Simulation summary

| compound | space group | system | theory | remark | result | experiment |
|---|---|---|---|---|---|---|
| Li2TaNbO6 | R3 | neutral Nb-on-Ta antisite, 40-atom cell | HSE06 | - | computed widest DOS gap near the Fermi level EF 5.008 eV; computed energy gap between occupied and unoccupied states 5.008 eV | - |
| TiTaCN | R3m | (112̄0) facet, 4.6 Å slab | BLYP | doubtful: it includes the strain energy of another functional's geometry | E_surf 2.66 J m-2 | - |
| ScTeCl | - | Si replacing Sc (SiSc) in a sheet, +1% in-plane biaxial strain, 14.3% Si doping | MS2 | - | total spin moment per cell 1 Bohr magnetons; maximum atom-resolved spin moment 0.224 Bohr magnetons | - |
| LaRu₂P₂ | I4/mmm | (101) facet, 11.4 Å slab | PBEsol | doubtful: it includes the strain energy of another functional's geometry | E_surf 1.78 J m-2 | - |
| CoCu₂Al₃ | P4/mmm | neutral Al vacancy (VAl) (next to 6 Al and 8 Cu), relative to the pure elements, supercell of 24 atoms | MACE-MPA-0 (machine-learned potential) | - | formation energy E_f 0.89 eV | - |
| TiNbC₂ | P2/m | - | SCAN | - | D(E) averaged from about 0.4 eV below to about 0.4 eV above EF 0.285 states/eV per atom | - |
| WSeS | Cm | - | PBE+D3(BJ) | - | static dielectric constant κ 12.6 | - |
| Ge₂Sb₄SeTe₇ | P1 | Cd replacing Sb (CdSb) (site 3 of 4), 1 out of 8 | r2SCAN+rVV10 | - | a-axis length 4.187 angstrom; b-axis length 7.258 angstrom; unit cell dimension c 14.07 angstrom; average distance from the impurity site to the 6 nearest atoms 3.005 angstrom; volume change per atom -1.492 % | - |
| HfSnO4 | P21/c | (001) surface, 10.8 Å film | MACE-MPA-0 (machine-learned potential) | - | E_surf 1.33 J m-2 | - |
| 2H-molybdenum(IV) selenide | P6₃/mmc | - | r2SCAN+D3(BJ) | - | a-axis length 3.302 angstrom; unit cell dimension c 13.00 angstrom | a = 3.289, c = 12.96 Å (2H hexagonal, single crystal, single-crystal XRD) |
| Suzuki-type Li₆MgCl₈ | - | - | HSEsol | - | computed widest DOS gap near the Fermi level EF 7.443 eV; computed energy gap between occupied and unoccupied states 7.443 eV | - |
| Sc₃AlN₄ | Cmmm | neutral Al vacancy (VAl), supercell of 32 atoms | r2SCAN | - | maximum atom-resolved spin moment 0.172 Bohr magnetons | - |
| SnGe | Pmna | - | PBEsol | - | D(E) averaged from about 0.2 eV below to about 0.2 eV above EF 0.102 states/eV per atom | - |
| MgInAl₂Si₂ | Pmn2₁ | - | LDA | - | D(E) averaged from about 0.4 eV below to about 0.4 eV above EF 0.334 states/eV per atom | - |
| Sc₂InN₃ | C2/m | (100) facet, 9.5 Å slab | PET-MAD-S 1.6 (machine-learned potential) | - | E_surf 2.43 J m-2 | - |
| GeSi₃ | R3m | neutral Si vacancy (VSi) (next to 4 Si), germanium-rich, 28 atoms/cell | LDA | doubtful: it includes the strain energy of another functional's geometry | formation energy E_f 3.04 eV | - |
| TaIrSi | Pnma | (010) facet, 7.6 Å slab | PBE | - | vacuum work function 4.84 eV | - |
| W | Im-3m | Mo substituting for W, 1 in 32 | PBE | - | D(E) averaged from about 0.4 eV below to about 0.4 eV above EF 0.474 states/eV per atom | - |
| Ag₃In | C2/m | (100) facet, 10.1 Å slab | r2SCAN | - | vacuum work function 4.13 eV | - |
| lanthanum lutetium oxide | P3m1 | (112̄0) facet, 5.6 Å slab | SevenNet-l3i5 (machine-learned potential) | - | E_surf 1.03 J m-2 | - |
| stannic sulfide | Fd3̄m | (001) facet, 5.2 Å slab | HSE06@PBE | - | ionization energy 6.60 eV | SnS2 (2H polytype, hexagonal layered, P-3m1): ionisation energy = 6.44 eV (single crystal, (001) face, 300 K, XPS valence band and secondary electron cut-off) |
| cubic perovskite BiAlO3 | Pm-3m | - | PBEsol | - | average volume per atom 10.6 Å³ per atom | - |
| BiSi₂NbO₈ | I4̄m2 | N replacing O (NO) (2-fold site), 1 out of 24 | PBEsol | - | a-axis length 6.763 angstrom; unit cell dimension c 6.017 angstrom; mean separation between the doped site and its nearest neighbour (NN) 1.732 angstrom; volume change per atom -0.618 % | - |
| α-cristobalite SiO2 | P43212 | - | r2SCAN | doubtful: it includes the strain energy of another functional's geometry | formation enthalpy -3.05 eV/atom | formation enthalpy = -909 kJ/mol (α-cristobalite, 298 K) |